Calculated properties

We ran r2SCAN0 on wurtzite InP (P63mc) and found that its calculated smallest direct gap is 2.457 eV. Experimentally, InP (P63mc) has a band gap of 1.42 eV (nanostructure, 300 K, photoluminescence). We ran rVV10 on lithium hafnium chloride (P-31m) and found that its calculated smallest direct gap is 3.973 eV. When ordered In0.5Ga0.5BN2 (I-42m) (under an applied pressure of 4.5 GPa) is calculated with DFT (r2SCAN), the calculated smallest direct gap is 2.447 eV. We ran DFT (LDA) on CsKAg2ZrS4 (P2) ((010) biaxial strain, ε∥ = +2.4%, ε⊥ = 0) and found that its calculated smallest direct gap is 2.056 eV. We ran DFT-PBEsol on ScAgS2 (C2) and found that its calculated smallest direct gap is 1.440 eV. We ran hybrid DFT (HSE06) on Ga4NAs2Sb (I-42m) and found that its calculated smallest direct gap is 0.978 eV and its hole effective mass mh* harmonically averaged over directions is 0.211 m_e. We ran DFT-PBEsol on MgCd2S2Se (P1) (remark: doubtful: it relaxed to a cell whose proportions differ from the given one's by over 8%) and found that its calculated smallest direct gap is 0.354 eV. We ran M08-SO on CdZnIn4O8 (R3m) (+1.6% biaxial strain in the (0001) plane) and found that its calculated smallest direct gap is 4.742 eV. When K2PdClBr3 (Amm2) is calculated with GW (G0W0 from r2SCAN), the calculated smallest direct gap is 3.690 eV. When Y6TeO12 (R-3) is calculated with evGW0@PBEsol, the calculated smallest direct gap is 5.485 eV. We ran DSH on NaYAs2O7 (C2) (+2% uniaxial strain along [100]) and found that its calculated smallest direct gap is 8.181 eV. We ran hybrid DFT (HSE06) on Ge5SiN8 (F-43m) (-0.75% biaxial strain in the (111) plane) and found that its calculated smallest direct gap is 3.318 eV. We ran GW (G0W0 from HSE06) on SrCaNCl (P63mc) and found that its calculated smallest direct gap is 3.990 eV. We ran DD-RSH-CAM on In2AlP2As (Cm) (under an applied pressure of 1 GPa) and found that its calculated smallest direct gap is 1.754 eV. When ordered ZnSn0.5Ge0.5P2 (I-4) (with the lattice vectors of Cd2SnGeP4) is calculated with DFT (r2SCAN), the calculated smallest direct gap is 0.736 eV. When ordered Sn0.25Si0.75 (Cmcm) is calculated with DFT-PBEsol, the calculated smallest direct gap is 0.334 eV.